Calculations on HP3-silicon(IV) sulfide ((001)-plane biaxial strain: +0.75%) with LDA yield a mean atomic volume of 20.9 Å³/atom. As measured, unstrained SiS2 (I-42d) has a volume of 21.34 Å³/atom (diffraction).